Calculated properties

| crystal | symmetry | case | theory | remark | result | experimental value |
|---|---|---|---|---|---|---|
| rhombohedral C5 N4 | R3c, #161 | - | r²SCAN+D3(BJ) | - | calculated band-gap energy 6.1 eV | - |
| monoclinic potassium tetratitanate | C2/m, #12 | - | OFR2 | - | calculated band-gap energy 3.4 eV | band gap = 3.54 eV (optical absorption edge) |
| monoclinic Se2 Sn3 Te4 Zn3 | C2/m, #12 | - | DFT-PBEsol | - | DOS near E_F (about ±0.4 eV) 0.265 states/eV per atom | - |
| IrPt3 | Pm-3m | - | r²SCAN+SOC | doubtful | DOS near E_F (about ±0.2 eV) 1.327 states/eV per atom | - |
| orthorhombic Fe1 Ni14 Pt1 | Amm2, #38 | -2.25% biaxial strain in the (100) plane | hybrid DFT (HSE06) | - | DOS near E_F (about ±0.4 eV) 0.266 states/eV per atom; electron spin polarization in an energy window around E_F -18.07 %; largest local magnetic moment (spin contribution) 3.315 Bohr magnetons | - |
| orthorhombic Ga2 O8 P1 Ta1 | Cmmm, #65 | at 6 GPa | DD-r²SCANH | - | calculated band-gap energy 3.8 eV | - |
| orthorhombic Co2 Ir1 Ru1 Si4 | Pmmm, #47 | - | DFT-PBEsol | - | cell volume per atom 12 Å³/atom | - |
| trigonal Pt2 S1 Se5 Zr1 | P3m1, #156 | - | r²SCAN-L | doubtful: it includes the strain energy of another functional's geometry | enthalpy of formation -0.8 eV/atom | - |